{"compound": "tetragonal Ni5Fe4", "space_group": "#139", "method": "r2SCAN", "largest site-resolved magnetic moment [μ_B]": 3.04, "magnetic polarization J [T]": 1.80, "abs(P(EF)) [%]": 69, "energy by which FM order is favored over the best competing order [meV per magnetic atom]": 73}
{"compound": "hexagonal Pd5Ca", "space_group": "#191", "system": "(20-21) surface plane", "method": "r2SCAN", "work function [eV]": 4.24}
{"compound": "Rb2Au3", "space_group": "Immm", "method": "r2SCAN", "ΔEf [eV/atom]": -0.34}
{"compound": "orthorhombic Ag2GeTe2S", "space_group": "#36", "method": "HSE06", "calculated smallest direct band-gap energy Eg,dir [eV]": 0.90}
{"compound": "rhombohedral Rh4Ce3", "space_group": "#148", "method": "r2SCAN", "ΔEf [eV/atom]": -0.75}
{"compound": "rhombohedral TiFeBiSrO6", "space_group": "#146", "method": "r2SCAN+U", "mean atomic volume [A^3/atom]": 12.4}
{"compound": "beta-GaLiO2", "method": "TASK", "calculated min. direct gap minus Eg (TASK mGGA) [eV]": 0.00}
{"compound": "PrYAl6", "space_group": "P-6m2", "method": "r2SCAN", "G [GPa]": 45, "Young's modulus of elasticity [GPa]": 112}
{"compound": "monoclinic Nb2PbO6", "space_group": "#12", "method": "HSE06", "calculated smallest direct band-gap energy Eg,dir [eV]": 4.03, "calculated band-gap energy (incl. SOC) [eV]": 3.60}
{"compound": "tetragonal Zr2GeAs3", "space_group": "#115", "method": "r2SCAN", "magnetic moment per atom [μB/atom]": 0.00}
{"compound": "triclinic AlGa7Ag8O16", "space_group": "#1", "system": "(120) surface plane", "method": "r2SCAN", "specific surface energy [J m⁻²]": 1.05}
{"compound": "tetragonal Al2SiTe", "space_group": "#122", "method": "HSE06", "ΔEf [eV/atom]": -0.22}
{"compound": "β-Zr", "space_group": "#229", "method": "r2SCAN", "theoretical density [g/cm³]": 6.61, "cohesion energy [eV/atom]": 5.56, "density of states at the Fermi energy [per eV per atom]": 1.687, "measured": "density = 6.44 g/cm³ (β, bcc, high-temperature phase); Zr (P63/mmc): cohesive energy = 611 kJ/mol (298 K)"}
{"compound": "cubic InAu2Th", "space_group": "#225", "method": "r2SCAN+rVV10", "bulk modulus B [GPa]": 117}
{"compound": "orthorhombic FeZrSi2", "space_group": "#64", "method": "r2SCAN", "formation energy of the most stable exchange antisite pair [eV]": 1.92}
{"compound": "triclinic W8TiBa7O32", "space_group": "#1", "system": "(010) surface plane", "method": "r2SCAN", "specific surface energy [J m⁻²]": 0.40}
{"compound": "cubic ZrBaO3", "system": "spin-unpolarized", "method": "r2SCAN", "ΔEf [eV/atom]": -3.60, "measured": "ZrBaO3 (Pm-3m): formation enthalpy = -1779.4 kJ/mol"}
{"compound": "orthorhombic Co3La4O9", "space_group": "#62", "system": "(011) surface plane", "method": "r2SCAN", "specific surface energy [J m⁻²]": 1.15}
{"compound": "rhombohedral InZn2SbO6", "space_group": "#146", "method": "HSE06", "calculated smallest direct band-gap energy Eg,dir [eV]": 3.09, "calculated band-gap energy (incl. SOC) [eV]": 3.08}
{"compound": "tetragonal InRbTe2", "space_group": "#140", "method": "r2SCAN+rVV10", "mean atomic volume [A^3/atom]": 35.9}
{"compound": "Pt5CdP", "space_group": "P4/mmm", "system": "(112) surface", "method": "r2SCAN", "specific surface energy [J m⁻²]": 1.46}
{"compound": "SnWO4", "space_group": "Pnna", "system": "carriers: holes", "method": "HSE06 with spin-orbit coupling where it matters, averaged at 300 K, over all directions", "⟨mh*⟩ (HSE06) [m0]": 2.76}
{"compound": "rock-salt LaSb", "system": "spin-unpolarized", "method": "r2SCAN+rVV10", "mean atomic volume [A^3/atom]": 34.8, "measured": "LaSb (Fm-3m): volume = 34.17 Å³/atom (diffraction)"}
{"compound": "SrCa3Hf4O12", "space_group": "Pm", "method": "r2SCAN", "ΔEf [eV/atom]": -3.65}
{"compound": "tetragonal In4GeSb2Te", "space_group": "#121", "method": "r2SCAN+rVV10", "theoretical density [g/cm³]": 5.60, "signed distance to the hull of all other phases (positive above) [meV atom⁻¹]": 6, "cohesion energy [eV/atom]": 3.05}
{"compound": "orthorhombic PtSc2Ge", "space_group": "#38", "system": "neutral Pt-site vacancy", "method": "r2SCAN", "change in total cell magnetization due to one vacancy [μ_B]": 0.00}
{"compound": "Ca16Ge16PN31", "space_group": "C2", "system": "(001) surface", "method": "r2SCAN", "specific surface energy [J m⁻²]": 1.43}
{"compound": "P4S6", "space_group": "P21/m", "method": "r2SCAN+rVV10", "magnetic moment per atom [μB/atom]": 0.00}
{"compound": "Cu2Nb8O21", "space_group": "C2/m", "system": "Cu vacancy", "method": "the study of a defect in DD-RSH-CAM (with r2SCAN's lattice and size correction)", "defect acceptor level above the VBM (DD-RSH-CAM) [eV]": 2.31, "DD-RSH-CAM energy separation between the deepest defect level and the nearer of the VBM and CBM [eV]": 0.88}
{"compound": "tetragonal Sn3Pd12Ta", "space_group": "#123", "method": "r2SCAN", "magnetic moment per atom [μB/atom]": 0.00}
{"compound": "BaFeF4", "space_group": "Cmc21", "system": "(041) surface", "method": "r2SCAN", "remark": "may be polar", "specific surface energy [J m⁻²]": 0.50}
{"compound": "orthorhombic HoTe3", "space_group": "#63", "method": "r2SCAN+rVV10", "theoretical density [g/cm³]": 7.69, "signed distance to the hull of all other phases (positive above) [meV atom⁻¹]": -22, "density of states at the Fermi energy [per eV per atom]": 0.20}